First-principles data

Task: estimate the r2SCAN+rVV10 result for intermetallic MnPtAgAl (space group F-43m, #216).
Answer: net magnetic moment μ 1.04 Bohr magnetons per atom

Task: estimate the PBE+D3(BJ) result for intermetallic Cu₆InSn (space group P4/mmm, #123) (-1% biaxial strain in the (001) plane).
Answer: electronic density of states near the Fermi level (within about 0.2 eV) 0.285 states/eV per atom and average in-plane stress (tensile positive) -1.696 GPa

Q: What does rev-vdW-DF2 give for PbBrI (space group R3m, #160) (+1.2% biaxial strain in the (0001) plane)?
A: The mean atomic volume is 39.4 A^3/atom.

Task: estimate the HSE06@PBE result for Hf₄SO₇ (space group P1, #1).
Answer: computed band gap E_g 4.78 eV

Q: What does PET-MAD-S 1.6 (machine-learned potential) give for Cs₂BiSbTe₄ (space group C2/m, #12)?
A: The lowest zone-centre optic mode frequency (negative when imaginary) is 30.84 cm⁻¹.

Task: estimate the PBEsol result for Ga₅P₂As₃ (space group Imm2, #44).
Answer: mean atomic volume 21.6 A^3/atom

Task: estimate the PBE result for HfTiGeSi₃ (space group C2, #5) (+1% uniaxial strain along [100], other dimensions held).
Answer: electronic density of states near the Fermi level (within about 0.2 eV) 0.344 states/eV per atom

Task: estimate the MACE-MPA-0 (machine-learned potential) result for WMoN2 (space group Imm2) (-0.5% uniaxial strain along [010]).
Answer: mean atomic volume 9.9 A^3/atom

Task: estimate the PBE result for intermetallic AgIn₂ (space group I4/mcm, #140) (on the lattice of NiIn2).
Answer: average nearest-neighbor distance 2.787 Å and average nearest-neighbor distance at the 10-coordinate Ag site 2.794 Å

Q: What does PBE give for Ta2O5 (space group I4/mmm) (remark: doubtful)?
A: The harmonic average of the effective mass of holes over crystal directions is 1.548 m_e.

Task: estimate the GLLB-SC result for Al₂O₃ (alumina) (space group R3m, #160) (-2.4% uniaxial strain along [0001]).
Answer: average electron effective mass 0.42 m_e

Q: What does PBEsol give for hafnium zirconium carbide (Hf₂ZrC₃) (space group P2₁/m, #11)?
A: The mean atomic volume is 12.4 A^3/atom.

As measured, unstrained HfO2 (Pbca) has a volume of 11.04 Å³/atom (diffraction).
Q: What does PBEsol give for orthorhombic-I hafnium oxide (space group Pbca, #61) (+1.6% biaxial strain in the (100) plane)?
A: The mean atomic volume is 11.5 A^3/atom.

Q: What does HSE06@PBE give for zinc cadmium tin oxide (ZnCdSn₄O₆) (space group Cm, #8)?
A: The computed band gap E_g is 1.60 eV.

In the lab, SiC (P63mc) shows a volume of 10.36 Å³/atom (6-layer polytype, diffraction).
Task: estimate the Vashishta (force field) result for moissanite-6H (silicon carbide) (started as P63mc (form 2)).
Answer: mean atomic volume 10.3 A^3/atom

Q: What does MACE-MPA-0 (machine-learned potential) give for SiGe (space group P3m1, #156)?
A: The formation energy from the elements is 0.02 eV/atom.

As measured, unstrained InP (F-43m) has a band gap of 1.34 eV (298 K).
Task: estimate the HSE06 result for InP (indium phosphide) (-3% uniaxial strain along [110], other dimensions held).
Answer: computed min. direct gap 1.258 eV

Task: estimate the LAK result for a 2D slab of ZrSSe.
Answer: conduction band minimum below the vacuum level 5.08 eV

Q: What does GFN1-xTB (tight binding) give for W₂Mo₂Se₇Te (space group P3m1, #156)?
A: The bulk modulus B is 54 GPa.

Q: What does PBE give for ZrN (zirconium nitride) (space group P6₃/mmc, #194) (on the lattice of NbN)?
A: The resistivity–mean free path product in the basal plane is 17.30 10⁻¹⁶ Ω m² and the bulk resistivity × MFP, c direction is 5.247 10⁻¹⁶ Ω m².

Experimentally, ZnSiO3 (phase not stated) has a formation enthalpy of -1262 kJ/mol, or -2.616 eV/atom.
Q: What does LDA give for ZnSiO₃ (zinc metasilicate) (space group R32, #155) (remark: doubtful: it includes the strain energy of another functional's geometry)?
A: The formation energy from the elements is -2.39 eV/atom.

Task: estimate the PET-OMat-S (machine-learned potential) result for LiScSTe (space group Pmm2, #25) (-1% biaxial strain in the (001) plane).
Answer: energy relative to the unstrained structure 1.719 meV atom⁻¹ and average in-plane stress (tensile positive) -1.264 GPa

Task: estimate the PET-OMat-S (machine-learned potential) result for Sr₂CuO₃ (distrontium cuprate) (space group Immm, #71) (-2.4% biaxial strain in the (001) plane, other dimensions held).
Answer: energy relative to the unstrained structure 12.28 meV atom⁻¹ and average in-plane stress (tensile positive) -5.898 GPa

Task: estimate the PBEsol result for MnWO4 (space group P2/c) (spins alternating (100) planes).
Answer: net magnetic moment μ 0.00 Bohr magnetons per atom